Formula; Symmetry; System; Theory; Remark; Result; expt.
wolframite-type ScTaO4; P2/c; -; RPBE; -; "calculated maximum gap around the Fermi energy 4.206 eV; calculated energy of the lowest unoccupied state relative to the highest occupied state 4.206 eV"; -
GeSi2N4; P21/m; Al substituting for Si (site 2 of 2), 1 in 8; AM05; doubtful: the moment doesn't fit the electron count, so bands are partly filled on this k-mesh; "calculated maximum gap around the Fermi energy 3.491 eV; calculated energy of the lowest unoccupied state relative to the highest occupied state 0.000 eV"; -
cubic SrTiO3; -; neutral O-site vacancy, simulation box of 40 atoms; r2SCAN meta-GGA; -; "calculated maximum gap around the Fermi energy 2.381 eV; calculated energy of the lowest unoccupied state relative to the highest occupied state 0.000 eV"; SrTiO3 (Pm-3m): band gap 3.26 eV (an indirect gap, at a low temperature, by optical absorption, on a single crystal)
TiSi2O6; C2; Er-on-Ti substitution, 1 in every 4 substituted; DFT (PBEsol); -; "calculated maximum gap around the Fermi energy 3.380 eV; calculated energy of the lowest unoccupied state relative to the highest occupied state 0.432 eV"; -
ordered Mg0.75Cd0.25F2; P2/m; neutral F-site vacancy (site 3 of 4), simulation box of 24 atoms; mBJ; doubtful; "calculated maximum gap around the Fermi energy 4.031 eV; calculated energy of the lowest unoccupied state relative to the highest occupied state 4.031 eV"; -
calcite-type InBO3; R-3c; neutral In-site vacancy, simulation box of 40 atoms; PBE0; -; "calculated maximum gap around the Fermi energy 3.629 eV; calculated energy of the lowest unoccupied state relative to the highest occupied state 0.000 eV; total magnetization of the cell 3 Bohr magnetons; maximum local spin moment 0.246 Bohr magnetons"; undoped InBO3 (R-3c): band gap 5.4 eV (powder)
HfZrGe2O8; C2; neutral F at an interstitial site, simulation box of 24 atoms; DFT-LDA; -; "calculated maximum gap around the Fermi energy 3.420 eV; calculated energy of the lowest unoccupied state relative to the highest occupied state 0.305 eV"; -
3R-CuInO2; -; Hg-on-In substitution, 1 in every 7 substituted; PBE+D3; doubtful: a missing or small moment may come from starting with too little spin, or none; calculated maximum gap around the Fermi energy 0.503 eV; -
AgHF2; R-3m; neutral native F interstitial, simulation box of 52 atoms; PBE0; doubtful: the k-mesh, or the interpolation on it, may be too coarse; "calculated maximum gap around the Fermi energy 3.319 eV; calculated energy of the lowest unoccupied state relative to the highest occupied state 1.039 eV"; -
Al3PAs2; Imm2; Te-on-P substitution, 1 in every 5 substituted; LAK; -; "calculated maximum gap around the Fermi energy 2.108 eV; calculated energy of the lowest unoccupied state relative to the highest occupied state 0.000 eV"; -
Hf2ZrS6; R-3; neutral Hf-on-Zr antisite, simulation box of 36 atoms; HSE06@PBE; -; "calculated maximum gap around the Fermi energy 1.734 eV; calculated energy of the lowest unoccupied state relative to the highest occupied state 1.734 eV"; -
In5AlP6; P1; -; HSE06@PBE; -; "calculated maximum gap around the Fermi energy 1.730 eV; calculated energy of the lowest unoccupied state relative to the highest occupied state 1.730 eV"; -
ScGaAlN3; P3m1; neutral native N interstitial, simulation box of 36 atoms; DFT (PBEsol); -; "calculated maximum gap around the Fermi energy 0.593 eV; calculated energy of the lowest unoccupied state relative to the highest occupied state 0.442 eV"; -
GaAl2N3; P3m1; -; B3LYP; -; "calculated maximum gap around the Fermi energy 4.780 eV; calculated energy of the lowest unoccupied state relative to the highest occupied state 4.780 eV"; GaAl2N3 (alloy, P63mc): band gap 4.87 eV (film, optical transmittance and reflectance)
zinc-blende CdSe; F-43m; -; RPBE; -; "calculated maximum gap around the Fermi energy 0.838 eV; calculated energy of the lowest unoccupied state relative to the highest occupied state 0.838 eV"; band gap 1.7 eV (sphalerite, 300 K, direct)
GaN; I-4m2; under -2.4% of biaxial strain in the (001) plane; r2SCAN meta-GGA; -; "calculated maximum gap around the Fermi energy 2.238 eV; calculated energy of the lowest unoccupied state relative to the highest occupied state 2.238 eV"; unstrained GaN (P63mc): band gap 3.39 eV (300 K)
scheelite-type CaSeO4; -; -; DFT-LDA; -; "calculated maximum gap around the Fermi energy 3.478 eV; calculated energy of the lowest unoccupied state relative to the highest occupied state 3.478 eV"; -
ordered Ga0.5Al0.5N; P3m1; -; DFT-LDA; -; "calculated maximum gap around the Fermi energy 2.791 eV; calculated energy of the lowest unoccupied state relative to the highest occupied state 2.791 eV"; -
MgSiO3; C2/m; -; HSEsol; -; "calculated maximum gap around the Fermi energy 6.428 eV; calculated energy of the lowest unoccupied state relative to the highest occupied state 6.428 eV"; MgSiO3 (enstatite, Pbca): band gap 8.8 eV (300 K, normal-incidence specular reflectance)
rhombohedral CrCl3; -; -; HSEsol; -; "calculated maximum gap around the Fermi energy 3.988 eV; calculated energy of the lowest unoccupied state relative to the highest occupied state 3.988 eV; maximum local spin moment 2.956 Bohr magnetons"; optical gap 1.76 eV (single crystal, low-temperature absorbance), ordered moment 2.86 μB (for Cr, at 5.5 K, by neutron diffraction, on a single crystal)
BaSrTi2O6; Amm2; -; DFT (PBE); -; "calculated maximum gap around the Fermi energy 1.888 eV; calculated energy of the lowest unoccupied state relative to the highest occupied state 1.888 eV"; Ba0.5Sr0.5TiO3 (alloy, Pm-3m): optical gap 3.2 eV (film, spin-coated at 8000 rpm on Si(100), annealed 850 C, reflectance Tauc plot)
Cs6CdZnBr10; I-42m; -; HSE06 hybrid DFT; -; "calculated maximum gap around the Fermi energy 4.470 eV; calculated energy of the lowest unoccupied state relative to the highest occupied state 4.470 eV"; -
alpha-TeO2; P41212; -; PBE0@PBE; -; "calculated maximum gap around the Fermi energy 4.945 eV; calculated energy of the lowest unoccupied state relative to the highest occupied state 4.945 eV"; optical gap 3.75 eV (α)
Sn2GeSiO8; Cmm2; -; TPSS; -; "calculated maximum gap around the Fermi energy 1.647 eV; calculated energy of the lowest unoccupied state relative to the highest occupied state 1.647 eV"; -